Simulation summary

Q: What does r²SCAN give for Si5C [Imm2]?
A: The average volume per atom is 16 Å³/atom.

Task: estimate the PBEsol result for K2Mg2PSb [P4mm].
Answer: average volume per atom 28 Å³/atom

Task: estimate the PET-OMat-S (machine-learned potential) result for HfVGa [P4/nmm].
Answer: average volume per atom 17 Å³/atom

Task: estimate the HSE06+D3(BJ) result for In4TeSe2S [Cm].
Answer: average volume per atom 29 Å³/atom

Q: What does HSE06 give for Pb4S2SeTe [P4mm] (+1.5% axial strain in the [100] direction)?
A: The average volume per atom is 30 Å³/atom.

Task: estimate the SG4 result for Ca2Zn2SiGe [P-6m2].
Answer: average volume per atom 21 Å³/atom

Task: estimate the revTPSS result for MgFePt2 [P4/mmm] ((001) biaxial strain, ε = +1%).
Answer: average volume per atom 15 Å³/atom

Q: What does HSEsol give for ordered PbS0.8Te0.2 [C2/m]?
A: The average volume per atom is 27 Å³/atom.

Q: What does OFR2 give for Sr2Zn4AlGaGe2 [Amm2]?
A: The average volume per atom is 20 Å³/atom.

Q: What does r2SCAN+rVV10 give for ZrTaNbRu3 [P4mm]?
A: The average volume per atom is 16 Å³/atom.

Task: estimate the PET-OMat-S (machine-learned potential) result for Ca3In6BiSb2 [C2/m].
Answer: average volume per atom 28 Å³/atom

Task: estimate the PET-MAD-S 1.6 (machine-learned potential) result for HfV2Mo3 [Cmmm].
Answer: average volume per atom 16 Å³/atom

Task: estimate the LDA result for NbSi3CGe3 [Pmm2].
Answer: average volume per atom 18 Å³/atom

Task: estimate the PET-OMat-S (machine-learned potential) result for MgLaNi2Ga2 [C2/m].
Answer: average volume per atom 18 Å³/atom

Task: estimate the r²SCAN result for HfAlC2 [P4/mmm].
Answer: average volume per atom 11 Å³/atom

Q: What does MACE-MPA-0 (machine-learned potential) give for RbK3Na2Sb2 [P3m1]?
A: The average volume per atom is 39 Å³/atom.

Task: estimate the PBEsol result for Ru2Ni [P-62m].
Answer: average volume per atom 12 Å³/atom

Task: estimate the BEEF-vdW result for ordered IrGa0.2Al0.8 [P4/mmm].
Answer: average volume per atom 14 Å³/atom

Q: What does HSE06 give for Hf3Si2 [P4/mbm] ((001) biaxial strain, ε = +0.5%)?
A: The average volume per atom is 18 Å³/atom.

Task: estimate the EAM (force field) result for Cu4Pt [C2/m].
Answer: average volume per atom 12 Å³/atom

Task: estimate the WC result for Nb2Pd [P4/nmm].
Answer: average volume per atom 17 Å³/atom

Q: What does r²SCAN give for PdCuZn4 [C2/m]?
A: The average volume per atom is 13 Å³/atom.

Q: What does r²SCAN give for Bi4O4TeS [Cmmm]?
A: The average volume per atom is 19 Å³/atom.

Q: What does optB88-vdW give for SnHgSeTe [P-6m2]?
A: The average volume per atom is 39 Å³/atom.

Q: What does optB88-vdW give for Rb2RuClBr5 [I4mm]?
A: The average volume per atom is 30 Å³/atom.

Q: What does LDA+U give for MgLiVO4 [Cmcm] (P = 10 GPa)?
A: The average volume per atom is 10 Å³/atom.
In experiments on MgLiVO4 (Cmcm) at ambient pressure, the volume is 10.80 Å³/atom (293 K, diffraction).

Task: estimate the PBEsol result for TbY2Si6 [R-3m] (remark: not the ground state).
Answer: average volume per atom 18 Å³/atom

Q: What does SOGGA give for ZrIr2Zn [Fm-3m]?
A: The average volume per atom is 15 Å³/atom.

Task: estimate the PBEsol result for TiW3 [Immm].
Answer: average volume per atom 16 Å³/atom

Q: What does PET-OMAD-S+D3(BJ) (machine-learned potential) give for HRhS2 [Pmn2_1] ((010) biaxial strain, ε = -1%)?
A: The average volume per atom is 14 Å³/atom.

Q: What does r²SCAN give for ordered Cd0.6Zn0.4Te [I-4m2]?
A: The average volume per atom is 32 Å³/atom.

Task: estimate the rVV10 result for ordered CdS0.5Te0.5 [R-3m] (P = 2 GPa).
Answer: average volume per atom 24 Å³/atom